monoclinic Ra2LuBiO6 (C2/m), in the unit cell of Ra2LaBiO6 | PBEsol (remark: doubtful) | average high-frequency dielectric constant: 5.727 | n_avg (long-wavelength limit, mean over directions): 2.393
Pb2SrS3 (Immm) | HSE06 | theoretical electronic band gap: 2.00 eV
orthorhombic zinc monoarsenide, -2.4% [010] uniaxial strain | LDA | theoretical electronic band gap: 0.20 eV; vs lab value: unstrained ZnAs (Pbca): band gap = 0.9 eV (diffuse reflectance)
tetragonal ordered In0.5Al0.5YN2 (I-4) | MACE-MPA-0+D3(BJ) (machine-learned potential) | lowest zone-center optical phonon frequency (negative if imaginary): 130.5 cm^-1